{"compound": "Li6O2Te", "space_group": "Fd-3m", "method": "DFT-r2SCAN", "cell volume per atom [Å^3/atom]": 13.1}
{"compound": "RhScO3", "space_group": "R-3", "method": "DFT-HSE06", "cell volume per atom [Å^3/atom]": 11.0}
{"compound": "W5N8", "space_group": "P63/mmc", "method": "DFT-r2SCAN", "cell volume per atom [Å^3/atom]": 11.1}
{"compound": "W19AgTe6Se32", "space_group": "R3", "method": "r2SCAN+rVV10", "cell volume per atom [Å^3/atom]": 23.6}
{"compound": "BiPbHf", "space_group": "Fddd", "method": "DFT-r2SCAN", "cell volume per atom [Å^3/atom]": 26.6}
{"compound": "ScPd11Ag24", "space_group": "Cm", "system": "no spin", "method": "DFT-r2SCAN", "cell volume per atom [Å^3/atom]": 16.5}
{"compound": "ReMnO5", "space_group": "P-1", "method": "DFT-r2SCAN", "cell volume per atom [Å^3/atom]": 11.0}
{"compound": "AlLaSi", "space_group": "I41md", "method": "r2SCAN+rVV10", "cell volume per atom [Å^3/atom]": 22.8}
{"compound": "Pt4U2Cs", "space_group": "Immm", "method": "DFT-r2SCAN", "cell volume per atom [Å^3/atom]": 24.4}
{"compound": "ZnCd7Te8", "space_group": "F-43m", "method": "r2SCAN+rVV10", "cell volume per atom [Å^3/atom]": 33.7}
{"compound": "KCo26Ni", "space_group": "P-3", "method": "DFT-r2SCAN", "cell volume per atom [Å^3/atom]": 12.7}
{"compound": "Ca5Ag3", "space_group": "I4/mcm", "method": "r2SCAN+rVV10", "cell volume per atom [Å^3/atom]": 29.1, "experiment": "volume 30.32 Å³/atom (diffraction)"}
{"compound": "Cu2BiSbSe2S2", "space_group": "Pmn21", "method": "r2SCAN+D4", "cell volume per atom [Å^3/atom]": 22.5}
{"compound": "Ba3Ag2O5", "space_group": "Pbca", "method": "DFT-r2SCAN", "cell volume per atom [Å^3/atom]": 17.8}
{"compound": "V2TiLiN4", "space_group": "Cmmm", "method": "DFT-PBEsol", "cell volume per atom [Å^3/atom]": 8.4}
{"compound": "Hf6BaN8", "space_group": "P2/c", "method": "r2SCAN+rVV10", "cell volume per atom [Å^3/atom]": 14.1}
{"compound": "Rh3RuCs2Sb4", "space_group": "C222", "method": "DFT-PBEsol", "cell volume per atom [Å^3/atom]": 27.1}
{"compound": "Al2Te2Se", "space_group": "Pm", "method": "r2SCAN+rVV10", "cell volume per atom [Å^3/atom]": 29.7}
{"compound": "ScHf2N", "space_group": "P-3m1", "method": "DFT-r2SCAN", "cell volume per atom [Å^3/atom]": 17.0}
{"compound": "Y4O", "space_group": "P-3m1", "method": "DFT-r2SCAN", "cell volume per atom [Å^3/atom]": 27.0}
{"compound": "Ga2Os", "space_group": "Fddd", "method": "r2SCAN+rVV10", "cell volume per atom [Å^3/atom]": 14.0}
{"compound": "Ru7IrO16", "space_group": "Immm", "method": "DFT-r2SCAN", "cell volume per atom [Å^3/atom]": 10.5}
{"compound": "Al3KGe", "space_group": "P4/nmm", "method": "r2SCAN+rVV10", "cell volume per atom [Å^3/atom]": 21.2}
{"compound": "Al7BeAg7CaTe16", "space_group": "P2", "method": "HSEsol", "cell volume per atom [Å^3/atom]": 30.0}